crystal & space group & system & theory & remark & result & lab value \\
\hline
ordered PbS$_{0.4}$Se$_{0.2}$Te$_{0.4}$ & C2/m & - & MACE-MPA-0 (machine-learned potential) & - & shear modulus (Hill average) 21.05 GPa; Young's modulus (Hill average) 53.97 GPa; Poisson's ratio (Hill average) 0.282; longitudinal speed of sound in a polycrystal 3.007 km/s; transverse speed of sound in a polycrystal 1.657 km/s; elastic Debye temperature 174.9 K & - \\
ordered GeS$_{1.75}$Te$_{0.25}$ & R3m & - & hybrid DFT (HSE06) & - & elastic constant C44 23.85 GPa; Poisson's ratio (Hill average) 0.274; longitudinal speed of sound in a polycrystal 4.685 km/s; transverse speed of sound in a polycrystal 2.613 km/s; elastic Debye temperature 315.4 K & - \\
Zr$_{3}$ScAg$_{4}$ & I4mm & - & DFT (r2SCAN) & - & energy of formation -0.15 eV/atom & - \\
K$_{2}$Cd$_{2}$OSe$_{2}$ & C2/m & biaxially strained by -3% in the (010) plane & r2SCAN+rVV10 & - & calculated band gap 1.87 eV & - \\
SnPb$_{3}$ & Pm$\bar{3}$m & - & DFT (PBEsol) & - & density of states within about 0.4 eV of the Fermi level 0.484 states/eV per atom; shear modulus (Hill average) 12.74 GPa; Young's modulus (Hill average) 35.21 GPa; highest zone-centre vibration of the computed cell 74.49 cm⁻¹; Poisson's ratio (Hill average) 0.382; longitudinal speed of sound in a polycrystal 2.513 km/s & - \\
Al2AsSb & P3m1 & at 1 GPa & M06-2X & - & calculated band gap 3.03 eV & - \\
ordered In$_{0.5}$Ga$_{0.25}$Al$_{0.25}$P$_{0.75}$As$_{0.25}$ & Cm & same cell size and shape as In$_{2}$GaAlP$_{3}$Sb & MACE-MPA-0 (machine-learned potential) & without LO-TO splitting & top optical phonon 347 cm-1 & - \\
GaBNP & P3m1 & -3.6% biaxial strain in the (0001) plane, other dimensions held & LAK & - & mean electron mass 0.25 m_e & - \\
Ba$_{2}$CuN$_{2}$ & I4/mmm & - & rev-vdW-DF2 & - & density of states within about 0.2 eV of the Fermi level 0.718 states/eV per atom & - \\
MgCuZnCdSe$_{4}$ & I$\bar{4}$ & - & hybrid DFT (HSE06) & - & calculated band gap 0.00 eV & - \\
Pt2Mo-type VNi$_{2}$ & Immm & ε$_{biax}$ = +1.6% in the (010) plane, all other strains zero & OFR2 & - & density of states within about 0.2 eV of the Fermi level 0.899 states/eV per atom; mean Fermi velocity 3.291 10⁵ m/s & - \\
Cs3RbSe2 & P-4m2 & - & PET-MAD-S 1.6 (machine-learned potential) & - & volume 48.7 Å³/atom & - \\
β-Ga2O3 & C2/m & -1.2% biaxial strain in the (100) plane & PET-OMat-S (machine-learned potential) & - & volume 10.9 Å³/atom & unstrained Ga2O3 (C2/m): volume 10.44 Å³/atom (273 K, diffraction) \\
TaIrRhZn & I$\bar{4}$m2 & ε_[001] = -0.75%, uniaxial & DFT (r2SCAN) & without LO-TO splitting & top optical phonon 203 cm-1 & - \\
ordered Al$_{1.5}$Ga$_{0.5}$CO & Fmm2 & - & DFT (r2SCAN) & - & volume 11.4 Å³/atom & - \\
Cu2InBS4 & I-4 & - & DFT (LDA) & doubtful: it includes the strain energy of another functional's geometry & energy of formation -0.50 eV/atom & - \\
VCrNi8 & P4/m & -1.2% biaxial strain in the (001) plane & SevenNet-0 (machine-learned potential) & - & energy relative to the unstrained cell 1.680 meV/atom; mean in-plane stress, positive in tension -2.167 GPa & - \\
KSrBiBr$_{6}$ & P312 & - & PET-OMAD-S (machine-learned potential) & - & shear modulus (Hill average) 3.36 GPa; Young's modulus (Hill average) 9.16 GPa; elastic constant C11 20.38 GPa; elastic constant C12 13.86 GPa; elastic constant C13 7.65 GPa; elastic constant C33 10.61 GPa & - \\
NaIF6 & R-3 & - & DFT (r2SCAN) & without LO-TO splitting & top optical phonon 578 cm-1 & - \\
Ag2CuSnS4 & Fmm2 & - & hybrid DFT (HSE06) & - & volume 22.3 Å³/atom & - \\
LaZnCu$_{4}$ & F$\bar{4}$3m & - & r2SCAN+SOC & - & density of states within about 0.2 eV of the Fermi level 0.473 states/eV per atom & - \\
Sc$_{8}$Si$_{5}$C & I$\bar{4}$ & - & DFT (PBEsol) & without LO-TO splitting & top optical phonon 413 cm-1 & - \\
La6FeRuBi2 & R3m & - & DFT (r2SCAN) & doubtful: the cell and its end members may not have kept one structure & energy of mixing from La3FeBi and La3RuBi in the R3m structure -0.966 meV/atom & - \\
CsC$_{2}$O$_{2}$ & C2/m & [010] axis strained by +2.4%, remaining dimensions unchanged & N12-SX & - & calculated smallest direct gap 4.369 eV & - \\